PBEsol gives orthorhombic cadmium diphosphide a formation energy of -0.12 eV per atom.
PBE gives tetragonal WRu (#123) a lattice constant a of 2.798 Å, a lattice constant c of 3.834 Å, a density of 15.76 g/cm³ and a mean distance to the nearest neighbour of 2.755 Å.
PET-OMAD-S (machine-learned potential) gives cubic LaZn (#221) a volume of 24.9 Å³ per atom. When it is measured, the volume is 26.37 Å³/atom (diffraction).
optB88-vdW predicts that orthorhombic AlB5P6 (#38) (remark: doubtful: it includes the strain energy of another functional's geometry) has a formation energy of 0.05 eV per atom.
r2SCAN+rVV10 predicts that perovskite barium tin oxide has a volume of 14.1 Å³ per atom. Experiment gives it a volume of 13.87 Å³/atom (diffraction).
PBE gives cubic BaPbFeBiO6 (#216) (spins antiparallel between neighbouring (111) planes) a net magnetic moment of 0.00 μB per atom.
PET-OMat-S (machine-learned potential) gives tetragonal Th2Zn (#140) a volume of 27.2 Å³ per atom. Measurements on it find a volume of 27.33 Å³/atom (diffraction).
PBEsol predicts that BaSrTi2O6 (Pm) has a lattice constant a of 3.959 Å, a lattice constant b of 3.926 Å, a lattice constant c of 7.902 Å, a density of 5.634 g/cm³, a mean distance to the nearest neighbour of 2.061 Å and a β of the conventional cell of 90.15 °.
LDA predicts that trigonal AgYNF (#156) (remark: doubtful: it includes the strain energy of another functional's geometry) has a formation energy of -1.21 eV per atom.
r²SCAN gives tetragonal Ba2PbSnO6 (#123) (remark: doubtful: it includes the strain energy of another functional's geometry) a formation energy of -2.24 eV per atom.
PBEsol predicts that hcp Re (P63/mmc) (-0.75% biaxial strain in the (0001) plane) has a lattice constant a of 2.730 Å, a lattice constant c of 4.464 Å, a density of 21.46 g/cm³, a mean distance to the nearest neighbour of 2.730 Å, a shortest distance from Re to its first shell of neighbours of 2.730 Å and a longest distance from Re to its first shell of neighbours of 2.732 Å. In the lab, unstrained Re (P63/mmc) shows a density of 21.02 g/cm³ (at STP). In the lab, unstrained Re (hcp, P63/mmc) shows a = 2.76, c = 4.46 Å (298 K).
PBEsol gives tetragonal Ti2Ta2NbRu5 (#123) a volume of 15.0 Å³ per atom.
PBE predicts that orthorhombic silver copper sulfide (#62) (uniaxially strained by +0.5% along [010]) (remark: doubtful) has a mean electron effective mass of 0.98 electron masses.
LDA predicts that CoWP (Pnma) (+2.4% shear strain between [010] and [001]) has a density of states within about 0.4 eV of the Fermi level of 0.610 states/eV per atom.
PBE predicts that rhombohedral HfCrNO (#160) has a formation energy of -1.55 eV per atom.
WC predicts that hexagonal Pd3Ni3GeSi2 (#174) (under biaxial strain of -1% in the (0001) plane) has a volume of 12.6 Å³ per atom.
PET-OMat-S (machine-learned potential) gives tetragonal magnesium tin nitride (#115) a bulk modulus of 121 GPa.
PBE gives NaCrO2 (R-3m) a volume of 12.6 Å³ per atom.
PBE predicts that monoclinic ordered Zr0.25Ti0.75Si (#6) (at 2 GPa) has a volume of 15.6 Å³ per atom.
SevenNet-l3i5 (machine-learned potential) gives GeSi4C5 (I-4) (remark: without LO-TO splitting) a highest zone-center phonon frequency of 750 cm⁻¹.
SevenNet-l3i5 (machine-learned potential) predicts that orthorhombic WRe (#65) (under biaxial strain of -1% in the (100) plane) has a volume of 15.6 Å³ per atom.
LDA gives trigonal HfMoCP (#156) a density of 9.969 g/cm³, a mean distance to the nearest neighbour of 2.292 Å, a lattice constant a of 3.102 Å, a lattice constant c of 6.343 Å and a mean distance from the P site to its 6 nearest neighbours of 2.528 Å.
PET-OMat-S+D3(BJ) (machine-learned potential) predicts that tetragonal ordered Zr0.5Ti0.5O2 (#119) (under biaxial strain of -1% in the (001) plane) has a volume of 12.8 Å³ per atom.
HSEsol gives Ti3SnO8 (C2/m) a calculated smallest direct gap of 3.235 eV.